Y5Sb3 (P63/mcm): theory against experiment

Lattice constant a. Calculations give 8.979 Å with DFT (r2SCAN) and 8.863 Å with DFT (PBEsol). Experiment gives 8.889 Å (powder X-ray diffraction).

Formation energy. Calculations give -0.973 eV/atom with DFT (PBE), -1.117 eV/atom with r2SCAN+rVV10, -1.094 eV/atom with DFT (r2SCAN), -1.037 eV/atom with PET-OMAD-S (machine-learned potential) and -1.038 eV/atom with DFT (PBEsol). Measurements give -888.4 kJ/mol, or -1.151 eV/atom (formation enthalpy, powder, high-temperature direct synthesis calorimetry).

Lattice constant c. Calculations give 6.337 Å with DFT (r2SCAN) and 6.223 Å with DFT (PBEsol). Experiment gives 6.326 Å (powder X-ray diffraction).